DFT results

According to HSEsol, an atomically thin sheet of MgCd₂Cl₆ (C2/m, #12) (thickness of 3 layers) has a computed band gap of 5.19 eV.
At the DFT-PBEsol level, Ga₂GeO₅ (Cmcm, #63) shows a volume of 10.8 Å³/atom.
According to DFT-HSE06, LaYNiCu (F-43m, #216) has a computed band gap of 0.00 eV.
At the MS0 level, neutral Ta on the Zr site in ZrTaCo₄ (F-43m, #216) (24-atom simulation cell) shows a density of states within about 0.4 eV of the Fermi level of 0.787 states/eV per atom, a spin polarisation near the Fermi level of 30.54 %, a net spin moment of the cell of 19.09 μB and a largest spin moment on one atom of 1.290 μB.
According to DFT-r2SCAN, CoPt₄Ni₃ (C2/m, #12) has a density of states within about 0.4 eV of the Fermi level of 0.716 states/eV per atom, a spin polarisation near the Fermi level of -51.65 % and a largest spin moment on one atom of 2.104 μB.
At the DFT-PBEsol level, Cu-site Li in L12 PdCu₃ (Pm-3m, #221) (8.33% Li substitution) shows a lattice constant a of 3.654 Å, a mean distance from the doped site to its 12 nearest neighbours of 2.593 Å and a change in volume per atom of 0.006 %.
According to DFT (LDA), an atomically thin sheet of simple hexagonal graphite (carbon) (1 ML) has a work function of 4.59 eV. Experimentally, C (graphene, P63/mmc) has a work function of 4.5 eV (monolayer, UPS).
According to AM05, ScMo₂Al₄ (I4/mmm, #139) has a density of states within about 0.4 eV of the Fermi level of 0.495 states/eV per atom.
According to r2SCAN+SOC, a neutral Mg vacancy (10-fold site) in Mg3La4Co2 (P2/m) (36-atom cell, from the pure elements) (remark: doubtful: it includes the strain energy of another functional's geometry) has a formation energy of 1.17 eV.
At the r2SCAN+D3(BJ)-ATM level, the MgSi₂O₅(001) surface (Cmcm, #63) (19.2 Å thick film) shows an electron affinity of 3.35 eV.
According to DFT-HSE06, the CaTl₂Br₄(001) surface (C2/m, #12) (15.8 Å thick film) has an ionization potential of 6.73 eV.
According to DFT-r2SCAN, Ga-site In in Sc₄PdAu₂Ga (R-3m, #166) (1 in every 4 substituted) has a substitution energy of 0.34 eV.
At the DFT-r2SCAN level, La substituting for Y in YSc2In3N6 (P4/mmm) (1 in 4) shows a substitution energy of 2.30 eV.
At the TM level, neutral Ni on the Co site in NiCo₂Te₄ (I4₁/amd, #141) (28-atom simulation cell) shows a density of states within about 0.4 eV of the Fermi level of 0.424 states/eV per atom.
At the DFT-r2SCAN level, the (100) surface of GaB4As5 (Imm2) (3.5 Å film) shows a mean distance to the nearest neighbour of 2.020 Å, a distance between the film's outermost nuclei of 2.576 Å and a shortest distance between two atoms of 1.967 Å.
At the DFT-r2SCAN level, S-site As (site 2 of 2) in ordered AgBS₁.₅Se₀.₅ (C2, #5) (1 in every 12 substituted) shows a lattice constant a of 10.15 Å, a lattice constant b of 5.476 Å, a lattice constant c of 5.693 Å, a mean distance from the doped site to its 2 nearest neighbours of 2.081 Å and a change in volume per atom of 1.036 %.
According to DFT-HSE06, the (100) surface of Cd4ZnTe5 (I-4) (5.1 Å film) has a surface energy of 0.39 J/m2.
At the DFT-HSE06 level, the ScTi₃In₃(10-10) surface (P6₃/m, #176) (14.2 Å thick film) shows a work function of 3.63 eV.
According to DFT-PBEsol, the Zr₂ZnSi(010) surface (Amm2, #38) (9.5 Å thick film) has a surface energy of 2.28 J/m2.
According to PET-OMat-S (machine-learned potential), N-site Si (site 1 of 5) in InAl₅N₅As (P3m1, #156) (1 in every 15 substituted) has a substitution energy of 4.46 eV.
According to DFT-r2SCAN, Zr-site Ta in ZrNbW₄ (F-43m, #216) (1 in every 4 substituted) has a density of states within about 0.4 eV of the Fermi level of 0.624 states/eV per atom.
According to SCAN+rVV10, ordered PbSe₀.₅Te₀.₅ (Pmm2, #25) has a computed band gap of 0.53 eV. When PbSe0.5Te0.5 (alloy, Fm-3m) is measured, the band gap is 0.3 eV (300 K, optical gap).
According to optB88-vdW, a neutral Cu-on-Al antisite (next to 6 Al, 4 Cu and 2 Pt) in Pt3Cu2Al3 (P4mm) (32-atom cell) has a density of states within about 0.4 eV of the Fermi level of 0.360 states/eV per atom.
According to DFT-r2SCAN, the Ti₃Mo₂Pt(110) surface (P4/mmm, #123) (4.4 Å thick film) has a work function of 4.40 eV.
According to DFT-HSE06, the GeSi₂(001) surface (Pmna, #53) (H-terminated 8.3 Å slab) has a computed smallest direct gap of 1.974 eV.
At the DFT (LDA) level, MnNiSn (F-43m, #216) shows a computed band gap of 0.00 eV.
At the DD-RSH-CAM level, Nb substituting for Cu in delafossite YCuO2 (R-3m) (25% Nb) shows a net spin moment of the cell of 2 μB.
According to rev-vdW-DF2, the ScNbPt₂Sn₂(100) surface (Pmn2₁, #31) (4.4 Å thick film) has an ionization potential of 4.40 eV.
At the DFT-PBEsol level, Se-site As in La₂OSeF₂ (R-3m, #166) (1 in every 6 substituted) shows a net spin moment of the cell of 1 μB and a largest spin moment on one atom of 0.536 μB.
At the DFT-HSE06 level, the (111) surface of Pd6Zn2B (Fm-3m) (13.7 Å film) shows a density of states within about 0.2 eV of the Fermi level of 0.143 states/eV per atom.
According to DFT-PBEsol, In-site Ge (site 1 of 2) in Zr₅AgIn₄ (P4/mmm, #123) (1 in every 16 substituted) has a substitution energy of -0.12 eV.
According to HSEsol, Mg₂Y₃CrS₈ (R-3m, #166) has a computed widest gap near the Fermi level of 1.944 eV, a computed gap between filled and empty levels of 1.944 eV and a largest spin moment on one atom of 3.067 μB.